Compound; Space group; Case; Functional; Remark; Result; lab value
VTaC2; R-3m; -; LDA; -; average volume per atom 10 Å^3/atom; -
Pd4Si3Ge; Pm; -; PBEsol; -; "average DOS within approximately ±0.4 eV of the Fermi level 0.267 states/eV per atom; PdSi–PdGe mixing energy (Pnma endmembers as reference) 4.739 meV per atom"; -
AuNiPdSn; P3m1; (11-20) slab, 8.0-Å-thick slab; PBEsol; doubtful; average DOS within approximately ±0.2 eV of the Fermi level 0.536 states/eV per atom; -
xenotime yttrium orthophosphate; -; (110) slab, 12.2-Å-thick slab; r2SCAN; -; valence band maximum below the vacuum level 7.7 eV; -
IrInBi; F-43m; -; PET-OMAD-S (machine-learned potential); -; average volume per atom 23 Å^3/atom; -
ordered AlP0.75As0.25; R3m; -; PBEsol; -; electron effective mass m* 0.32 m_0; -
NaAlGe; P4/nmm; (100) slab, 10.4-Å-thick slab; r2SCAN; -; surface energy 0.7 J/m²; -
TaSiC2; P63mc; V substituting for Ta, 1 in 8; PBEsol; doubtful: it includes the strain energy of another functional's geometry; substitution energy 0.0 eV; -
WMoSe3Te; P3m1; neutral molybdenum on the tellurium site (next to 3 W), 36 atoms per supercell, pure elements as reference; rev-vdW-DF2; -; ΔE_f 3.6 eV; -
glaserite-type K3NaSe2O8; P-3m1; -; PBEsol; -; average volume per atom 16 Å^3/atom; volume 16.29 Å³/atom (diffraction)
AgCdAsS3; Cc; -; optB88-vdW; -; average volume per atom 23 Å^3/atom; -
Ge3Sb2Se6; R3m; -; optB88-vdW; -; average DOS within approximately ±0.4 eV of the Fermi level 0.188 states/eV per atom; -
FeNiB; Ima2; neutral B vacancy, 24-atom cell, from the pure elements; MACE-MPA-0 (machine-learned potential); -; ΔE_f 1.1 eV; -
In3GaAlAs5; Cm; neutral arsenic-site vacancy (next to 1 Al and 3 In), simulation box of 30 atoms; PBE0; doubtful; net μ_spin per cell 0.998 Bohr magnetons; -
ordered CoGe0.5Si0.5; P21; (001) slab, 13.5-Å-thick slab; PBE; -; workfunction 4.5 eV; -
GeSi5N8; Pm; C substituting for N (site 6 of 8), 1 in 16; LDA; -; "theoretical largest eigenvalue gap in the neighborhood of the Fermi level 2.973 eV; theoretical energy gap between occupied and unoccupied states 0.187 eV"; -
RuNiSi2; P21; neutral Ru vacancy, 32-atom cell, from the pure elements; MACE-MPA-0 (machine-learned potential); -; ΔE_f 1.8 eV; -
RuCoNi; P3m1; (11-20) slab, 6.4-Å-thick slab; PBEsol; doubtful; net spin moment 0.7 Bohr magnetons per atom; -
Ce2Al2GeSi; Imm2; -; PBE; -; net spin moment 0.3 Bohr magnetons per atom; -
YPtCd; -; (110) slab, ≈8 Å thick, Cd → Hg substitution at the outermost Cd sites; PBEsol; -; average DOS within approximately ±0.2 eV of the Fermi level 0.634 states/eV per atom; -
CuPt-ordered In0.5Ga0.5Sb; -; substitutional tin impurity at the indium site, substitution level 1/7; PBEsol; doubtful; substitution energy 0.3 eV; -
ordered Sc0.5In0.5N; I41/amd; (001) slab, 9.1-Å-thick slab; LDA; -; valence band maximum below the vacuum level 4.1 eV; -
LiB2C4; Cmmm; neutral lithium-site vacancy, 28 atoms per supercell, pure elements as reference; PET-OMAD-S (machine-learned potential); -; ΔE_f 2.1 eV; -
MoSi4C5; P3m1; neutral silicon-site vacancy (site 1 of 4), 40 atoms per supercell, pure elements as reference; LDA; doubtful: it includes the strain energy of another functional's geometry; ΔE_f 5.6 eV; -
SbNbS4; P-6m2; -; r2SCAN+D3(BJ)-ATM+SOC; -; average DOS within approximately ±0.4 eV of the Fermi level 0.511 states/eV per atom; -
gamma-gallium(II) selenide; -; free-standing 2D crystal, 1-layer-thick film; LDA; doubtful: it includes the strain energy of another functional's geometry; ΔH_f -0.5 eV per atom; -
beta-silicon nitride; -; (0001) slab, 5.9-Å-thick slab; PBEsol; -; theoretical smallest direct gap 2.248 eV; bulk Si3N4 (cubic spinel, Fd-3m): band gap 4.8 eV (powder, soft X-ray absorption and emission spectroscopy)
low cristobalite (silicon dioxide); -; (100) slab, 7.4-Å-thick slab; HSE06@PBE; -; electron affinity χ 1.7 eV; SiO2 (phase not stated): electron affinity 0.9 eV
NiCO3; R-3c; -; PBE; -; maximum local spin moment 1.555 Bohr magnetons; ordered moment 1.9 μB (for Ni, at 4.5 K, by neutron diffraction, on a powder)
Hf2CN; P4/mmm; (110) slab, 6.8-Å-thick slab; PBE; doubtful: it includes the strain energy of another functional's geometry; surface energy 1.7 J/m²; -
PtCu2Al2; -; (001) film, about 13 Å thick ({110} on the underlying tetragonal axes), with Ag for the outermost Cu; PBE; -; "mean nearest-neighbour distance 2.562 Å; thickness excluding van der Waals radii 12.70 Å; nearest-neighbour separation between a substitutional atom and the host film 2.651 Å"; -
ordered Al0.25Ga0.75P; P-43m; -; PBE; -; "average ε_∞ 9.950; n_avg (long-wavelength limit, mean over directions) 3.154; double refraction (n_e − n_o) 0.000"; -